Computed values

crystal; space group; system; functional; remark; net magnetic moment μ [μ_B/atom]; measured
Pt3Co2; I4/mmm; (110)-oriented surface, 3.8-Å-thick slab; PBEsol; -; 1.09; -
CoRh2Sb; I4/mmm; -; SCAN+rVV10; -; 0.56; saturation moment per atom 0.65 μB (tetragonal D0_22 Heusler, single crystal, 2 K, magnetometry)
Tl2VClF5; I4mm; -; HSE06; -; 0.11; -
Cr2Pt6B; Fm-3m; -; PBEsol; -; 0.79; -
CeSi; Pnma; (010)-oriented surface, 3.8-Å-thick slab; PBEsol; -; 0.50; -
FeRhPd; P4/nmm; (110) surface, 7.6 Å film; HSE12; -; 1.66; -
Ni3Fe2Mn5; P4/mmm; (110)-oriented surface, 4.0-Å-thick slab; HSE06; -; 2.93; -
NiPt3; Pmmm; (110)-oriented surface, 4.4-Å-thick slab; PBEsol+SOC; -; 0.32; -
Co2Cr; Cmcm; (010)-oriented surface, 12.8-Å-thick slab; r2SCAN; doubtful; 0.34; -
FeSc2Si2; C2/m; (010)-oriented surface, 7.9-Å-thick slab; r2SCAN; -; 0.28; -
FeSb2F8; C2/m; -; PBEsol; -; 0.36; -
GaNiAg2F8; Cmmm; (010)-oriented surface, 7.4-Å-thick slab; HSE06; -; 0.08; -
Fe; R-3m; (0001)-oriented surface, 7.7-Å-thick slab; r2SCAN+SOC; -; 2.67; -
TiWHf2O8; Cmm2; (010)-oriented surface, 10.1-Å-thick slab; r2SCAN; doubtful; 0.11; -
Pt2W3Cr3; R32; -; PBEsol; -; 0.28; -
CoAs2O6; P-31m; (11-20)-oriented surface, 4.8-Å-thick slab; PBEsol; not the ground state; 0.33; -